DFT results

With HSE, we obtain for AsP4Y (P2_1/m) a computed VBM–CBM gap of 0.79 eV.
With HSE, we obtain for AlO6ScTe (P-31c) a computed VBM–CBM gap of 5.29 eV.
With HSE, we obtain for NaMo3O8 (sodium molybdenum oxide) (C2/m) a computed VBM–CBM gap of 2.31 eV.
Calculations on Ca2MgCr2O8·2H2O (P-1) with HSE yield a computed VBM–CBM gap of 2.39 eV.
Calculations on Tl2Cu2SnS4 (thallium copper tin sulfide) (Ibam) with r²SCAN yield a computed VBM–CBM gap of 0.43 eV. Measurements on it find a band gap of 1.4 eV (powder).
Calculations on Ba2Ge3 (barium germanide) (Imm2) with r²SCAN yield a computed VBM–CBM gap of 0.00 eV.
With r²SCAN, we obtain for intermetallic Hf4MnPd15 (P4/mmm) a computed VBM–CBM gap of 0.00 eV.
Calculations on EuGa2Te4 (europium gallium telluride) (Cccm) with HSE yield a computed VBM–CBM gap of 0.82 eV. As measured, EuGa2Te4 (Imma) has a band gap of 1.1 eV (powder, 295 K, diffuse reflectance).
With HSE, we obtain for C12H18N2O4 (P2_1) a computed VBM–CBM gap of 5.47 eV.
Calculations on Cs2LiTlBr6 (cesium lithium thallium bromide) (Fm-3m) with r2SCAN+rVV10 yield a computed VBM–CBM gap of 0.98 eV.
With r²SCAN, we obtain for intermetallic ZrNiRh2 (P4/mmm) a computed VBM–CBM gap of 0.00 eV.
Calculations on Cs2RbUSe4 (cesium rubidium uranium selenide) (P2/m) with r2SCAN+rVV10 yield a computed VBM–CBM gap of 0.84 eV.
With HSE, we obtain for K4Au2BiAs (potassium gold bismuth arsenide) (Amm2) a computed VBM–CBM gap of 1.52 eV.
Calculations on F6InLiSi (P312) with HSE yield a computed VBM–CBM gap of 4.87 eV.
Calculations on ZnO (P42/mnm) with HSE yield a computed VBM–CBM gap of 2.53 eV. Measurements on ZnO (wurtzite, P63mc) find a band gap of 3.4 eV (300 K).
With HSE, we obtain for Ca4AuBiO (calcium gold bismuth oxide) (I4mm) a computed VBM–CBM gap of 0.00 eV.
Calculations on CuInO(PO4) (Pnma) with HSE yield a computed VBM–CBM gap of 4.11 eV.
Calculations on Y2TiPt3Si4 (yttrium titanium platinum silicide) (P-4m2) with HSE yield a computed VBM–CBM gap of 0.00 eV.
With r²SCAN, we obtain for intermetallic RuIrGa2 (P4/mmm) a computed VBM–CBM gap of 0.00 eV.
Calculations on C10H10Cl2N2S2Zn (C2/c) with HSE yield a computed VBM–CBM gap of 3.29 eV.
Calculations on RbTlAgF6 (C2) with HSE yield a computed VBM–CBM gap of 3.10 eV.
With HSE, we obtain for RbPrW2O8 (rubidium praseodymium tungsten oxide) (C2/c) (remark: 4f levels left out) a computed VBM–CBM gap of 5.32 eV.
With HSE, we obtain for AlPSZn (R3m) a computed VBM–CBM gap of 3.00 eV.
Calculations on intermetallic HfRh6Sn (P4/mmm) with r²SCAN yield a computed VBM–CBM gap of 0.00 eV.